PET-OMat-S (machine-learned potential) run on Sr4In2Zn6Sn3Ge5 (space group Fmm2), ε_biax = -0.75% in the (001) plane finished: volume = 23.9 Å³/atom
r²SCAN+SOC run on BaBi2 (space group Cmcm) finished: volume = 37.9 Å³/atom
DFT-PBEsol run on BeAu2F4 (space group I-42m) finished: volume = 14.2 Å³/atom
DFT-PBEsol run on Co5Pb (space group Cmmm), magnetic ordering: ferromagnetic finished: volume = 12.2 Å³/atom
HSE12s run on TaNbCo5Ni (space group P4/mmm) finished: volume = 11.5 Å³/atom
DFT-PBEsol run on Al5P2As3 (space group Imm2) finished: volume = 21.9 Å³/atom
DFT-PBEsol run on KTlCdSiS4 (space group I222) finished: volume = 23.5 Å³/atom
sX-LDA run on B2NP (space group Pmn21) finished: volume = 8.3 Å³/atom
DFT-PBEsol run on PbGeSeO6 (space group P312), [0001] axis strained uniaxially by +0.75% finished: volume = 12.9 Å³/atom
DFT-PBEsol run on Na3AlF6 (space group I4/mmm) finished: volume = 14.4 Å³/atom; vs lab value: Na3AlF6 (P21/c): volume 11.72 Å³/atom (diffraction)
DFT-HSE06 run on Na2BeGeSb2 (space group P3m1) finished: volume = 25.8 Å³/atom
PET-OMat-S+D3(BJ) (machine-learned potential) run on C6H6BrN (space group P21/m) finished: volume = 11.3 Å³/atom; vs lab value: volume 11.43 Å³/atom (120 K, diffraction)
PET-OMat-S (machine-learned potential) run on Au2Al2C3 (space group R3m) finished: volume = 13.7 Å³/atom
DFT-PBEsol run on BaCaMg4As4 (space group Cmmm) finished: volume = 23.9 Å³/atom
DFT-r2SCAN run on PbBe2ZnSe4 (space group Pm) finished: volume = 22.5 Å³/atom
GFN1-xTB (tight binding) run on PtMoS4 (space group C2/m) (remark: doubtful: it relaxed to a cell whose proportions differ from the given one's by over 8%) finished: volume = 17.4 Å³/atom
DFT-PBEsol run on Rb2Li2ZrS4 (space group C2) finished: volume = 25.9 Å³/atom
LAK run on LaIn2BiSe4 (space group P2/m), ε_biax = +2.4% in the (010) plane finished: volume = 34.2 Å³/atom
DFT-r2SCAN run on Hg4SSeTe2 (space group C2/m) finished: volume = 25.4 Å³/atom
DFT-r2SCAN run on Cs4TiO4 (space group C2/m) finished: volume = 24.7 Å³/atom
DFT-PBEsol run on Zn7STe6 (space group I-4m2) finished: volume = 26.6 Å³/atom
DFT-PBEsol run on Ca3CdO4 (space group R-3m) finished: volume = 13.4 Å³/atom
EAM (force field) run on PtAuAg10 (space group Cm), [010] axis strained uniaxially by +1.6% finished: volume = 16.9 Å³/atom
PET-OMAD-S (machine-learned potential) run on Cs2GeCl5Br (space group I4mm), [001] axis strained uniaxially by +1.5% finished: volume = 30.5 Å³/atom
DFT-r2SCAN run on Mg2PSb3 (space group Cmc21) finished: volume = 31.2 Å³/atom
N12 run on Sr2Pt4AgAs3 (space group P-4m2) finished: volume = 19.7 Å³/atom
MACE-MPA-0 (machine-learned potential) run on Co6NiTa2V2 (space group P3m1) finished: volume = 12.7 Å³/atom
DFT-r2SCAN run on BaSrZn2Sn2 (space group P-3m1), ε_biax = -2.4% in the (0001) plane finished: volume = 29.1 Å³/atom
DFT-r2SCAN run on wurtz-kesterite Ag2ZnSiS4, [010] axis strained uniaxially by +3% finished: volume = 21.0 Å³/atom
N12 run on Nb4ZrC4 (space group I4/m) finished: volume = 12.3 Å³/atom
B1WC run on Sr4MgO5 (space group I4/m) finished: volume = 15.3 Å³/atom
DFT-PBEsol run on tetragonal WO3 (space group P4/ncc), [001] axis strained uniaxially by -0.75% finished: volume = 13.6 Å³/atom; vs lab value: unstrained WO3 (P4/ncc): volume 13.74 Å³/atom (diffraction)